DFT results

At the GGA-PBEsol level, NiAs-type RhTe shows a D(E) averaged from about 0.2 eV below to about 0.2 eV above E_F of 0.614 states/eV per atom, a free-carrier plasma energy averaged over all directions of 5.911 eV, a ħω_p,ab of 5.485 eV, a Drude plasma energy ħω_p along the c axis of 6.683 eV, a (ρλ)_avg over directions of 9.883 10⁻¹⁶ Ω m² and a basal-plane ρλ of 11.34 10⁻¹⁶ Ω m². According to GGA-PBEsol, BaCaNb2O6 [P4/mmm] has a D(E) averaged from about 0.2 eV below to about 0.2 eV above E_F of 0.235 states/eV per atom. According to r²SCAN, WNiAl2 [Fm-3m] (in the NbNiAl2 lattice) has a D(E) averaged from about 0.2 eV below to about 0.2 eV above E_F of 0.803 states/eV per atom, a mean magnitude of the group velocity on the Fermi surface of 3.833 10⁵ m/s and a largest local spin magnetic moment μ_spin of 0.000 μ_B. At the LDA level, TiSeS [P-3m1] (+0.8% strain applied along the [11-20] axis) shows a D(E) averaged from about 0.2 eV below to about 0.2 eV above E_F of 0.267 states/eV per atom. At the GGA-PBE level, MnFePtNi [Pmmm] shows a D(E) averaged from about 0.2 eV below to about 0.2 eV above E_F of 1.072 states/eV per atom, a mean magnitude of the group velocity on the Fermi surface of 2.931 10⁵ m/s, a spin polarisation near the Fermi level of -45.30 % and a largest local spin magnetic moment μ_spin of 3.338 μ_B. At the LAK level, ScZnTlC2 [P-4m2] (P = 20 GPa) (remark: doubtful) shows a D(E) averaged from about 0.2 eV below to about 0.2 eV above E_F of 0.028 states/eV per atom. According to PBE+SOC, Ca2Sn [P63/mmc] has a D(E) averaged from about 0.2 eV below to about 0.2 eV above E_F of 0.123 states/eV per atom. According to SCAN, P5Br2 [R-3m] has a D(E) averaged from about 0.2 eV below to about 0.2 eV above E_F of 0.377 states/eV per atom. At the GFN1-xTB (tight binding) level, a sheet of NbSe2 (in-plane uniaxial ε = +2.4%, ⊥ shortest lattice translation) shows a D(E) averaged from about 0.2 eV below to about 0.2 eV above E_F of 1.152 states/eV per atom, a strain energy per atom of -22.44 meV/atom and a uniaxial stress (tension positive) of -0.791 N/m. At the r²SCAN level, Au2PdInSn4 [P2/m] shows a D(E) averaged from about 0.2 eV below to about 0.2 eV above E_F of 0.414 states/eV per atom. According to LAK, HfTiB2 [Pmc21] (-4.5% biaxial strain in the (001) plane) has a D(E) averaged from about 0.2 eV below to about 0.2 eV above E_F of 0.393 states/eV per atom. According to GGA-PBE, ordered Si0.5Sn0.5 [Fm-3m] has a D(E) averaged from about 0.2 eV below to about 0.2 eV above E_F of 0.546 states/eV per atom, a mean magnitude of the group velocity on the Fermi surface of 12.64 10⁵ m/s and a ΔE (vs. C222 phase) of 34.02 meV/atom. At the GGA-PBEsol level, MgZrRuZn [F-43m] shows a D(E) averaged from about 0.2 eV below to about 0.2 eV above E_F of 0.673 states/eV per atom and a mean magnitude of the group velocity on the Fermi surface of 4.155 10⁵ m/s. At the GGA-PBEsol level, PbMoS4 [Cmmm] shows a D(E) averaged from about 0.2 eV below to about 0.2 eV above E_F of 0.540 states/eV per atom, a spin polarisation near the Fermi level of 11.74 % and a largest local spin magnetic moment μ_spin of 0.420 μ_B. At the GGA-PBEsol level, NiPt [R-3m] (under +3% shear between [0001] and [11-20]) shows a D(E) averaged from about 0.2 eV below to about 0.2 eV above E_F of 1.434 states/eV per atom, a mean magnitude of the group velocity on the Fermi surface of 3.387 10⁵ m/s, a spin polarisation near the Fermi level of -65.85 %, a largest local spin magnetic moment μ_spin of 0.757 μ_B, a strain energy per atom of 3.655 meV/atom and a shear stress τ of 2.945 GPa. In experiments on unstrained Ni0.5Pt0.5 (alloy, Fm-3m), the ordered moment is 0.28 μB (for Ni, magnetic diffuse neutron scattering). At the GGA-PBE level, ZrMoN2 [P-3m1] (+2% strain applied along the [1-100] axis) shows a D(E) averaged from about 0.2 eV below to about 0.2 eV above E_F of 0.356 states/eV per atom, a mean magnitude of the group velocity on the Fermi surface of 3.285 10⁵ m/s, a strain energy per atom of 4.947 meV/atom and a σ (uniaxial, tension positive) of 7.229 GPa. According to GGA-PBE, Nd2SbO2 [I4/mmm] (+2% biaxial strain in the (110) plane, other dimensions held) (remark: doubtful) has a D(E) averaged from about 0.2 eV below to about 0.2 eV above E_F of 1.877 states/eV per atom. At the GGA-PBEsol level, ordered CdS0.5Se0.5 [R-3m] (remark: doubtful) shows a D(E) averaged from about 0.2 eV below to about 0.2 eV above E_F of 0.115 states/eV per atom. At the GGA-PBE level, a sheet of Ge shows a D(E) averaged from about 0.2 eV below to about 0.2 eV above E_F of 0.143 states/eV per atom. According to GGA-PBE, Sr2ZrNbO6 [I4/m] has a D(E) averaged from about 0.2 eV below to about 0.2 eV above E_F of 0.245 states/eV per atom and a ΔE (vs. P4/mmm phase) of -16.61 meV/atom. At the r2SCAN+rVV10 level, HfWN [Cm] (under +1.12% shear between [100] and [001]) shows a D(E) averaged from about 0.2 eV below to about 0.2 eV above E_F of 0.304 states/eV per atom. At the LDA level, SnGe [P63mc] (+1.2% uniaxial strain along [0001]) shows a D(E) averaged from about 0.2 eV below to about 0.2 eV above E_F of 0.034 states/eV per atom, a strain energy per atom of 1.447 meV/atom and a σ (uniaxial, tension positive) of 1.370 GPa. According to LAK, Sn2PbSi [P3m1] has a D(E) averaged from about 0.2 eV below to about 0.2 eV above E_F of 0.159 states/eV per atom and a mean magnitude of the group velocity on the Fermi surface of 4.123 10⁵ m/s. According to r²SCAN, In2Cu [Fm-3m] has a D(E) averaged from about 0.2 eV below to about 0.2 eV above E_F of 0.317 states/eV per atom and a mean magnitude of the group velocity on the Fermi surface of 13.25 10⁵ m/s. At the AM05 level, WVN2 [P4/mmm] shows a D(E) averaged from about 0.2 eV below to about 0.2 eV above E_F of 0.767 states/eV per atom and a mean magnitude of the group velocity on the Fermi surface of 4.396 10⁵ m/s. According to LDA, ThFe2 [Fd-3m] (in the ThOs2 lattice) has a D(E) averaged from about 0.2 eV below to about 0.2 eV above E_F of 1.323 states/eV per atom, a spin polarisation near the Fermi level of -61.01 % and a largest local spin magnetic moment μ_spin of 1.892 μ_B. According to PBE+D3(BJ), ordered Sn3P0.5As1.5 [R-3m] (remark: doubtful) has a D(E) averaged from about 0.2 eV below to about 0.2 eV above E_F of 0.276 states/eV per atom. At the GGA-PBEsol level, ZrWMo2N4 [P2/m] ((010) in-plane biaxial strain of +1%) shows a D(E) averaged from about 0.2 eV below to about 0.2 eV above E_F of 0.451 states/eV per atom, a strain energy per atom of 4.359 meV/atom and an average in-plane stress (tensile positive) of 6.901 GPa. At the GGA-PBE level, Ni2Al5 [I4/mmm] (+2.4% uniaxial strain along [110]) shows a D(E) averaged from about 0.2 eV below to about 0.2 eV above E_F of 0.333 states/eV per atom and a σ (uniaxial, tension positive) of 3.483 GPa. According to r²SCAN, TiSnO [P3m1] has a D(E) averaged from about 0.2 eV below to about 0.2 eV above E_F of 0.421 states/eV per atom and a mean magnitude of the group velocity on the Fermi surface of 4.507 10⁵ m/s. At the GGA-PBEsol level, a sheet of ZrMoSe4 (in-plane uniaxial ε = +1%, ⊥ shortest lattice translation) (remark: doubtful: the cell may not be fully relaxed) shows a D(E) averaged from about 0.2 eV below to about 0.2 eV above E_F of 0.570 states/eV per atom, a strain energy per atom of 0.770 meV/atom and a uniaxial stress (tension positive) of 0.712 N/m. According to r²SCAN, PdCoB2 [I-4m2] has a D(E) averaged from about 0.2 eV below to about 0.2 eV above E_F of 0.281 states/eV per atom.